First-principles data

* SnSi3 (space group P3m1), at 3 GPa: PBEsol volume 22 Å³ per atom
* ZnSnO3 (space group C2/m): PBEsol shortest O–neighbor distance in the first coordination shell 1.910 Å, maximum first-shell bond length around oxygen 2.195 Å
* Lu2CH2 (space group #119), with the lattice vectors of Y2CH2: r2SCAN (remark: doubtful: the k-points may have missed a band edge, or a crossing of bands) electron effective mass 1.74 m₀
* V2MoO8, sheet, +1% uniaxial strain along a shortest lattice vector, other dimensions held: r2SCAN calculated minimum vertical band gap 2.101 eV
* TiSn3S4Te4 (space group C2/m): r2SCAN DOS within ~0.4 eV of EF 0.340 states/eV per atom
* ZrSrO2Se (space group #123): LDA calculated minimum vertical band gap 2.162 eV
* MoSi4C5 (space group #156): PBE DOS within ~0.2 eV of EF 0.161 states/eV per atom
* anatase titanium dioxide, biaxial ε∥ = +2%, (001) plane: GW (G0W0 from PBE) calculated energy gap 3.4 eV [measured: unstrained TiO2 (anatase, I41/amd): band gap 3.2 eV]
* Ru3CrSi4 (space group #146): PET-OMat-S (machine-learned potential) ΔHf -0.5 eV atom⁻¹
* indium bismuthide (InBi) (space group #221): r2SCAN DOS within ~0.2 eV of EF 0.549 states/eV per atom, mean carrier speed at the Fermi energy 12.16 10⁵ m/s
* Ti2PbSrO6 (space group #121), [001] axis strained uniaxially by +1%: SevenNet-l3i5+D3(BJ) (machine-learned potential) energy difference ΔE with respect to the unstrained lattice 0.860 meV atom⁻¹, stress along the uniaxial loading direction (positive for tension) 2.244 GPa
* zinc-blende AlP (space group F-43m): PBEsol volume 21 Å³ per atom
* La2Ti2O5Te (space group P4/mmm): MACE-MPA-0 (machine-learned potential) elastic tensor component C11 213.8 GPa, elastic tensor component C12 136.9 GPa, elastic tensor component C13 29.66 GPa, elastic tensor component C33 144.8 GPa, elastic tensor component C44 -25.00 GPa
* cubic Sn2K2O3, biaxial ε∥ = -0.8%, (111) plane: PBEsol calculated minimum vertical band gap 1.077 eV
* K3NaSe2O6 (space group P-3): PBEsol ΔHf -1.5 eV atom⁻¹
* bismuth(III) selenide (Bi2Se3) (space group #62): CHGNet 0.3.0+D3(BJ) (machine-learned potential) volume 26 Å³ per atom [measured: volume 28.11 Å³/atom (diffraction)]
* Al3GaO6 (space group #146), strained +4.5% in shear between [1-100] and [11-20]: HSE06 calculated minimum vertical band gap 6.333 eV [measured: Al3GaO6 (alloy, R-3c): band gap 7.88 eV (film, XPS energy-loss onset)]
* HfSSe (space group #156): optB88-vdW volume 24 Å³ per atom
* SnFeBa2O6 (space group #123), -2.25% [001] uniaxial strain, lateral dimensions fixed: PBE calculated energy gap 0.0 eV
* Ag3PdMn10 (space group #194): PBE calculated lowest unoccupied minus highest occupied band energy on the Brillouin-zone sampling grid (can exceed the band gap, 0 if smaller than 0.1 eV) 0.00 eV
* SnMgO2 (space group #99): r2SCAN+rVV10 electron effective mass 0.49 m₀
* Ga2InN3 (space group #186), biaxial ε∥ = -0.5%, (0001) plane: GFN1-xTB (tight binding) energy difference ΔE with respect to the unstrained lattice 0.400 meV atom⁻¹, avg. in-plane stress (+ = tension) -0.909 GPa
* hafnia (HfO2) (space group #29), [100] axis strained uniaxially by -0.5%: PBE maximum first-shell bond length around hafnium 2.254 Å, mean transverse normal strain 0.113 %
* VSnGe2 (space group #115), with the lattice vectors of SnSiGe2: vdW-DF-cx calculated energy gap 0.0 eV
* Li3Au (space group #221): LDA calculated energy gap 0.0 eV
* Sc3InAl2N6 (space group C2), -3% uniaxial strain along [001], other dimensions held: r2SCAN hole effective mass mh* harmonically averaged over directions 0.537 m₀, energy difference ΔE with respect to the unstrained lattice 14.41 meV atom⁻¹, stress along the uniaxial loading direction (positive for tension) -14.60 GPa
* Ge3Si (space group #160), biaxial ε∥ = -1.5%, (0001) plane: LDA lowest q = 0 optical phonon frequency ν_opt (minus sign if imaginary) 70.69 cm⁻¹
* CdSr2TeO6 (space group #12): PBEsol electron effective mass 0.38 m₀
* tetragonal SZO: HSE06 calculated energy gap 5.2 eV
* NbWSTe3, atomically thin sheet: PET-OMAD-S (machine-learned potential) mean in-plane stiffness (2D Young's modulus) 67.92 N/m
* SnZrHf2O8 (space group #121): HSE06@PBE calculated energy gap 5.5 eV
* rutile germania (space group #136): PET-OMat-S+D3(BJ) (machine-learned potential) volume 10 Å³ per atom [measured: volume 9.26 Å³/atom (diffraction)]